Simulation summary

crystal & symmetry & case & theory & remark & result & experimental value \\
\hline
langasite-type Sr$_3$Al$_3$Si$_2$NbO$_{14}$ & - & - & DFT-PBEsol & - & elastic stiffness constant C$_{33}$ 203.4 GPa; elastic stiffness constant C$_{44}$ 59.63 GPa; isotropic Poisson ratio (VRH) 0.284; longitudinal wave speed c$_L$ in a polycrystal 6.475 km s⁻¹; aggregate shear-wave velocity V$_S$ 3.558 km s⁻¹; θ$_D$^el 506.3 K & - \\
Zr2RuSi2 & Immm & - & PET-OMat-S (machine-learned potential) & without LO-TO splitting & highest Γ-point phonon frequency 422 1/cm & - \\
SbCl$_3$ & P$\bar{3}$1m & - & DFT-HSE06 & - & computed minimum vertical band gap 3.225 eV & - \\
C22H18N4O6S2 & P21/c & +1% uniaxial strain along [100] & r2SCAN+D3(BJ) & - & cell volume per atom 9.8 Å^3/atom & unstrained C22H18N4O6S2 (P21/c): volume 9.99 Å³/atom (123 K, diffraction) \\
fct FePt & - & - & DFT-HSE06 & doubtful: it includes the strain energy of another functional's geometry & formation energy per atom -0.51 eV/atom & formation enthalpy -45.9 kJ/mol, or -0.238 eV per atom (give or take 0.02) \\
CoRhAs2 & P21/m & - & DFT-r2SCAN & - & cell volume per atom 14.4 Å^3/atom & - \\
MgNi$_2$Ga & Fm$\bar{3}$m & - & SOGGA & - & cell volume per atom 12.4 Å^3/atom & - \\
Cu5PO4Te & P4/nmm & - & HSEsol+SOC & - & cell volume per atom 13.0 Å^3/atom & - \\
UCd$_2$O$_5$ & C2/c & +3% equibiaxial strain in (001), other strain components zero & DFT-r2SCAN & without LO-TO splitting & highest Γ-point phonon frequency 679 1/cm & - \\
ordered CoSe$_{0.5}$S$_{0.5}$ & P$\bar{3}$m1 & - & r2SCAN+rVV10 & - & cell volume per atom 13.2 Å^3/atom & - \\
AgScS$_2$O$_8$ & C2/m & - & DFT-r2SCAN & - & average nearest-neighbor distance at the 6-coordinate Sc site 2.093 angstrom & - \\
Al$_5$P$_2$AsSb$_2$ & I$\bar{4}$m2 & - & DFT-PBEsol & - & Hill shear modulus 35.74 GPa; modulus of elasticity (Hill average) 91.34 GPa; elastic stiffness constant C$_{11}$ 125.0 GPa; elastic stiffness constant C$_{12}$ 30.24 GPa; elastic stiffness constant C$_{13}$ 52.12 GPa & - \\
CH$_4$ & I$\bar{4}$3m & - & DFT-r2SCAN & doubtful & reciprocal of the direction-averaged inverse hole effective mass 2.121 m_e & - \\
Ca$_2$MgO$_3$ & P$\bar{3}$m1 & - & PBEsol+D3(BJ) & - & bulk modulus 132 GPa & - \\
Nb$_2$PtCo$_3$ & R$\bar{3}$m & uniaxial strain ε = +1% along [1$\bar{1}$00] & MS1 & - & near-Fermi-level density of states (DOS, window half-width ≈ 0.2 eV) 1.190 states/eV per atom & - \\
C5H3ClN2O2 & P1 & at 8 GPa & HSE06+D3(BJ) & - & computed minimum vertical band gap 3.343 eV & - \\
C$_{26}$H$_{16}$Se$_2$ & P2/c & - & r2SCAN+D4 & - & reciprocal of the direction-averaged inverse hole effective mass 4.523 m_e & - \\
Fe$_6$PtPd & Fm$\bar{3}$m & uniaxial strain ε = +1% along [001] & PBEsol+DMFT & - & maximum long-time d-shell magnetic moment in the paramagnetic phase 2.064 μ_B; max. d-shell μ$_{inst}$ 2.525 μ_B & - \\
Rb$_3$SbF$_6$ & R3 & -2% equibiaxial strain in (0001) & DFT-HSE06 & - & length of lattice vector a 6.730 angstrom; lattice constant c 16.13 angstrom; crystallographic density D$_x$ 3.875 g/cm^3; average distance from each atom to its closest neighbor 2.340 angstrom; shortest F–X distance (X in the first shell) 2.065 angstrom; distance from fluorine to the furthest atom in its first coordination sphere 2.301 angstrom & - \\
RuBi$_4$Br$_2$ & I4/m & - & HSE06+D3(BJ) & doubtful: the cell's symmetry or starting geometry may have kept it from a lower structure & computed minimum vertical band gap 1.204 eV & - \\
Li5MnPt6 & Immm & spins alternating (001) planes & DFT-r2SCAN & - & near-Fermi-level density of states (DOS, window half-width ≈ 0.4 eV) 0.407 states/eV per atom; largest on-site spin moment 3.844 μ_B & - \\
Mn$_4$CuC$_2$As & P$\bar{6}$m2 & - & BEEF-vdW & - & magnetic moment 1.05 μB per atom & - \\
V$_2$WO$_8$ & P1 & P1 atomic arrangement with 30% mixed pairs & DFT-PBEsol & - & cell volume per atom 12.6 Å^3/atom & - \\
MgGa$_2$HfO$_6$ & R3 & - & DFT (LDA) & - & computed minimum vertical band gap 3.655 eV & - \\